Simulation summary

Q: What does PBE0@PBE give for the (110) SiO2 surface (space group I-4) (film thickness 18.8 Å)?
A: The ionization energy is 9.92 eV.
When SiO2 (amorphous) is measured, the ionisation energy is 9.4 eV.

Q: What does GFN1-xTB (tight binding) give for Al at a substitutional site (Al_Ge) in hexagonal-diamond Ge (6.25% Al-doped, under +2.4% (0001) epitaxial strain)?
A: The calculated gap between filled and empty levels is 0.000 eV.

Task: estimate the PET-OMat-S (machine-learned potential) result for a neutral interstitial H atom (H_i) in anti-rutile Ti2N (24-atom supercell, Ti-rich conditions).
Answer: formation energy -0.22 eV

Task: estimate the optB88-vdW result for a substitutional Cl impurity at the S site (Cl_S) in Sn2SSe3 (space group P2/m) (1/4 substitution).
Answer: calculated widest gap near the Fermi level 0.363 eV and calculated gap between filled and empty levels 0.000 eV

Q: What does MACE-MPA-0+D3(BJ) (machine-learned potential) give for a substitutional Sb impurity at the W site (Sb_W) in 2H-WSe2 (1/8 substitution)?
A: The substitution energy is 3.07 eV.

Q: What does PBEsol give for the (11-20) NbP surface (space group P-6m2) (film thickness 9.9 Å)?
A: The mean distance to the nearest neighbour is 2.482 Å, the distance between the film's outermost nuclei is 8.190 Å and the shortest distance between two atoms is 2.433 Å.

Task: estimate the PBE result for a (111) film of Fe (about 10 Å thick).
Answer: density of states within about 0.2 eV of the Fermi level 1.554 states/eV per atom, spin polarisation near the Fermi level 18.85 % and largest spin moment on one atom 1.546 μB

Q: What does PBE give for a substitutional Hg impurity at the In site (Hg_In) in a sheet of InTe (1/18 substitution) (remark: doubtful: it includes the strain energy of another functional's geometry)?
A: The substitution energy is 0.89 eV.

Task: estimate the MS2 result for SnGe2O6 (space group C2).
Answer: calculated band gap 3.06 eV

Task: estimate the PBEsol result for Na4TlCl4Br (space group R-3m).
Answer: bulk modulus 24 GPa

Task: estimate the LDA result for L11 CuNi (space group R-3m).
Answer: mean Fermi velocity 3.648 10⁵ m/s

Task: estimate the r²SCAN result for the (001) surface of NaBiF6 (space group Fm-3m) (8.6 Å film).
Answer: electron affinity 6.77 eV

Q: What does PBEsol give for a neutral N interstitial in Ti3TaAl8 (space group Cm) (24-atom cell, from the pure elements)?
A: The formation energy is -1.32 eV.

Task: estimate the revPBE+D3(BJ) result for the (11-20) ZnSiN2 surface (space group P3m1) (film thickness 6.1 Å).
Answer: ionization energy 5.26 eV

Task: estimate the HSEsol result for a sheet of ScSbSeTe2 (space group R3m) (number of layers: 1).
Answer: calculated smallest direct gap 1.535 eV

Q: What does PW91 give for a substitutional P impurity at the N site (P_N) in WC-type NbN (biaxial ε_∥ = -0.5% on (0001), doping level 1/27) (remark: doubtful: it includes the strain energy of another functional's geometry)?
A: The substitution energy is 3.46 eV.

Q: What does rev-vdW-DF2 give for a sheet of SnSO4 (space group Pnma) (2-layer-thick film)?
A: The cleavage energy is 0.78 J/m2.

Task: estimate the PBEsol result for a neutral Ba-site vacancy (V_Ba) in BaSrCl4 (space group P4/mmm) (simulation box of 24 atoms).
Answer: mean outward shift of the defect site's first shell of neighbours 0.039 Å and largest shift of a host atom 0.050 Å

Q: What does PBE give for a neutral N-site vacancy (V_N) (site 2 of 2) in beta-Ge3N4 (28-atom supercell, N-rich conditions)?
A: The formation energy is 2.42 eV.

Task: estimate the PBEsol result for the (100) In2AlAs3 surface (space group I-4m2) (film thickness 4.2 Å).
Answer: calculated smallest direct gap 1.551 eV

Q: What does LDA give for MgCo2S4 (space group Fd-3m) (remark: doubtful)?
A: The hole mass (harmonic mean over directions) is 1.499 m_e.

Task: estimate the PBE result for the (10-10) ScInGa2O6 surface (space group P-3m1) (film thickness 11.5 Å) (remark: doubtful: it includes the strain energy of another functional's geometry).
Answer: surface energy 0.85 J/m2

Q: What does HSE06@PBE give for the (100) InGaN2 surface (space group Pmn2_1) (film thickness 6.7 Å)?
A: The calculated smallest direct gap is 1.954 eV.
Experimentally, In0.5Ga0.5N (alloy, wurtzite, P63mc) has a band gap of 1.75 eV (film, 295 K, optical absorption).

Task: estimate the SevenNet-l3i5 (machine-learned potential) result for TiV3Co3PdSi4 (space group Pm).
Answer: shear modulus (Hill average) 62.15 GPa, Young's modulus (Hill average) 167.8 GPa, highest zone-centre vibration of the computed cell 412.1 cm⁻¹, energy of mixing from TiV3Co4Si4 and TiV3Pd4Si4 in the Pm structure 11.97 meV/atom, Poisson's ratio (Hill average) 0.350 and longitudinal speed of sound in a polycrystal 6.486 km/s